DFT results

hexagonal Na<sub>2</sub>TcPb (P-6m2, hexagonal)
functional: r2SCAN
average volume per atom: 25 Å^3/atom

BaCu3SbO5 (Immm)
functional: r2SCAN
average volume per atom: 16 Å^3/atom

trigonal MgZnScAlS<sub>5</sub> (P3m1, trigonal)
functional: optB86b-vdW
average volume per atom: 20 Å^3/atom

tetragonal Ga<sub>5</sub>Al<sub>3</sub>As<sub>8</sub> (P-4, tetragonal)
functional: r2SCAN
average volume per atom: 23 Å^3/atom

Co4Zn5 (I4/mmm)
functional: r2SCAN
average volume per atom: 12 Å^3/atom

monoclinic La<sub>3</sub>Pd<sub>7</sub>Ge<sub>4</sub> (C2/m, monoclinic)
functional: r2SCAN
average volume per atom: 19 Å^3/atom

orthorhombic Cd<sub>3</sub>Te<sub>2</sub>Se (Imm2, orthorhombic)
functional: r2SCAN+rVV10
average volume per atom: 32 Å^3/atom

orthorhombic AlMo<sub>3</sub>N<sub>5</sub> (Cmcm, orthorhombic)
functional: r2SCAN
average volume per atom: 10 Å^3/atom

monoclinic ZrV<sub>2</sub>H (C2, monoclinic)
functional: r2SCAN
average volume per atom: 13 Å^3/atom

trigonal Ni<sub>2</sub>MoSe<sub>5</sub> (P312, trigonal)
functional: r2SCAN+rVV10
average volume per atom: 19 Å^3/atom

Ag2ScSbO5 (P3)
functional: r2SCAN+rVV10
average volume per atom: 13 Å^3/atom

monoclinic HB<sub>3</sub>O<sub>5</sub> (P2<sub>1</sub>, monoclinic)
functional: r2SCAN
average volume per atom: 7 Å^3/atom

monoclinic CsMgCl<sub>3</sub>·6H<sub>2</sub>O (C2/c, monoclinic)
functional: r2SCAN
average volume per atom: 13 Å^3/atom
lab value: CsMgH12Cl3O6 (P1): volume = 13.37 Å³/atom (diffraction)

tetragonal MgSc<sub>2</sub>O<sub>4</sub> (P4<sub>1</sub>22, tetragonal)
functional: r2SCAN+U
average volume per atom: 12 Å^3/atom

Zn3TeSe2O4 (P21)
functional: r2SCAN+rVV10
average volume per atom: 16 Å^3/atom

orthorhombic HfSi<sub>3</sub> (Pmma, orthorhombic)
functional: r2SCAN
average volume per atom: 17 Å^3/atom

orthorhombic Li<sub>2</sub>Nb<sub>3</sub>O<sub>3</sub> (Amm2, orthorhombic)
functional: r2SCAN
average volume per atom: 11 Å^3/atom

MgAlBO4 (Pnma)
functional: r2SCAN+rVV10
average volume per atom: 9 Å^3/atom
lab value: volume = 8.66 Å³/atom (diffraction)

ZnScGaZrN4 (R3m)
functional: r2SCAN
average volume per atom: 12 Å^3/atom

Y(C2N3)(CN2) (Pnma)
functional: r2SCAN+rVV10
average volume per atom: 12 Å^3/atom

monoclinic Mn<sub>2</sub>HfSe<sub>4</sub> (C2/m, monoclinic)
functional: r2SCAN+rVV10
average volume per atom: 22 Å^3/atom

triclinic Sr<sub>3</sub>O<sub>2</sub>(SO<sub>4</sub>) (P-1, triclinic)
functional: r2SCAN
average volume per atom: 15 Å^3/atom

hexagonal Y<sub>3</sub>N (P6<sub>3</sub>/mmc, hexagonal)
functional: r2SCAN
average volume per atom: 24 Å^3/atom

monoclinic Cu<sub>2</sub>IrO<sub>5</sub> (C2/c, monoclinic)
functional: r2SCAN
average volume per atom: 10 Å^3/atom

half-Heusler LiCdP (F-43m)
functional: r2SCAN
average volume per atom: 19 Å^3/atom

orthorhombic BaNiN (Pnma, orthorhombic)
functional: r2SCAN
average volume per atom: 20 Å^3/atom
lab value: volume = 19.89 Å³/atom (diffraction)

rhombohedral Li<sub>3</sub>GeS<sub>2</sub> (R-3m, rhombohedral)
functional: r2SCAN
average volume per atom: 18 Å^3/atom

Ba7Ir6O19 (C2/m)
functional: r2SCAN
average volume per atom: 15 Å^3/atom
lab value: volume = 14.58 Å³/atom (diffraction)

LaScCo2C2 (P-4m2)
functional: PBEsol
average volume per atom: 14 Å^3/atom

rhombohedral SrHf<sub>2</sub>CoP<sub>4</sub> (R-3m, rhombohedral)
functional: r2SCAN
average volume per atom: 19 Å^3/atom

monoclinic Y<sub>2</sub>TiO<sub>5</sub> (P2<sub>1</sub>/m, monoclinic)
functional: r2SCAN+rVV10
average volume per atom: 13 Å^3/atom

orthorhombic Na<sub>3</sub>Mn<sub>2</sub>P<sub>3</sub> (Imma, orthorhombic)
functional: r2SCAN
average volume per atom: 20 Å^3/atom